First-principles data

SrSn3Se4 (space group Pm-3m) | r2SCAN+rVV10 | shear modulus: 29 GPa | Young's modulus: 73 GPa
Ti7V6N12 (space group R-3) | r2SCAN | shear modulus: 187 GPa | Young's modulus: 440 GPa
LiAg3Hg2Ge2Te8 (space group P-4) | r2SCAN+rVV10 | shear modulus: 13 GPa | Young's modulus: 35 GPa
K3DyF6 (space group P-62m) | r2SCAN | shear modulus: 7 GPa | Young's modulus: 19 GPa
InVO4 (space group I4_1/a) | PBEsol | shear modulus: 38 GPa | Young's modulus: 105 GPa
NaSbF6 (space group R-3) | r2SCAN+rVV10 | shear modulus: 12 GPa | Young's modulus: 30 GPa
HoVO3 (space group Pnma) | r2SCAN+U | shear modulus: 96 GPa | Young's modulus: 248 GPa
MnS2 (space group P-3m1) | r2SCAN+rVV10 | shear modulus: 25 GPa | Young's modulus: 61 GPa
Ti3VMn2C (space group Fd-3m) | PBEsol | shear modulus: 80 GPa | Young's modulus: 212 GPa
Hf3Co2Pd13Sn2 (space group C2/m) | PBEsol | shear modulus: 77 GPa | Young's modulus: 203 GPa
BiAlO4 (space group I4_1md) | r2SCAN+rVV10 | shear modulus: 89 GPa | Young's modulus: 230 GPa
orthorhombic Mo2C | r2SCAN | shear modulus: 155.8 GPa | Young's modulus: 400 GPa [lab value: shear modulus 139 GPa (ultrasonic pulse-echo), Young's modulus 351 GPa (ultrasonic pulse-echo)]
Re2Si3 (space group I4/mmm) | r2SCAN | shear modulus: 68.2 GPa | Young's modulus: 189 GPa
CuGaVO5 (space group Pnma) | r2SCAN+U | shear modulus: 45 GPa | Young's modulus: 120 GPa
NaLaMgWO6 (space group Pc) | r2SCAN | shear modulus: 75 GPa | Young's modulus: 191 GPa
hexagonal perovskite Ba5Ta4O15 | r2SCAN | shear modulus: 67 GPa | Young's modulus: 171 GPa
SrY2Te4 (space group Cmcm) | r2SCAN+rVV10 | shear modulus: 22 GPa | Young's modulus: 56 GPa
LiCuIn2Te4 (space group Pc) | r2SCAN+rVV10 | shear modulus: 15 GPa | Young's modulus: 41 GPa
WBe2C2 (space group P6_3/mmc) | r2SCAN | shear modulus: 271 GPa | Young's modulus: 620 GPa
beta-NaFeO2-type MgSiN2 | r2SCAN | shear modulus: 114 GPa | Young's modulus: 284 GPa [lab value: shear modulus 113 GPa (powder), Young's modulus 281 GPa (ceramic)]
ZnCoO2 (space group I-42d) | r2SCAN+U | shear modulus: 39 GPa | Young's modulus: 108 GPa
Hf7VPd8InSn7 (space group F-43m) | r2SCAN | shear modulus: 59 GPa | Young's modulus: 153 GPa
Cu2HgO3 (space group C2/c) | r2SCAN | shear modulus: 17 GPa | Young's modulus: 46 GPa
Ba2CoN (space group I4/mcm) | r2SCAN | shear modulus: 20 GPa | Young's modulus: 53 GPa
LiBr (space group P6_3/mmc) | r2SCAN+rVV10 | shear modulus: 18 GPa | Young's modulus: 46 GPa [lab value: LiBr (NaCl structure, Fm-3m): shear modulus 15.02 GPa (polycrystal, 298 K, Voigt-Reuss-Hill average of single-crystal constants, from single-crystal elastic constants), Young's modulus 37.67 GPa (polycrystal, 298 K, Voigt-Reuss-Hill average of single-crystal constants, from single-crystal elastic constants)]
Mn(SH)Br (space group Pmn2_1) | r2SCAN+rVV10 | shear modulus: 21 GPa | Young's modulus: 54 GPa
Be2Al6O11 (space group P-1) | r2SCAN | shear modulus: 159 GPa | Young's modulus: 385 GPa
NiSO4 (space group Cmcm) | r2SCAN+U | shear modulus: 59 GPa | Young's modulus: 146 GPa
Sc2HfSi3O11 (space group Pn-3) | r2SCAN | shear modulus: 117 GPa | Young's modulus: 300 GPa
Ti3O5 (space group Cmc2_1) | r2SCAN+U | shear modulus: 68 GPa | Young's modulus: 182 GPa
Li3NbTe4 (space group P-43m) | r2SCAN+rVV10 | shear modulus: 4 GPa | Young's modulus: 10 GPa
Zr2TaFe6 (space group P-3m1) | r2SCAN | shear modulus: 91 GPa | Young's modulus: 228 GPa